How well do first-principles methods describe C5H4CuN3O (Pnma)?

Volume
- experiment: 11.05 Å³/atom (295 K, diffraction)
- calculated, r2SCAN+rVV10: 10.42 Å³/atom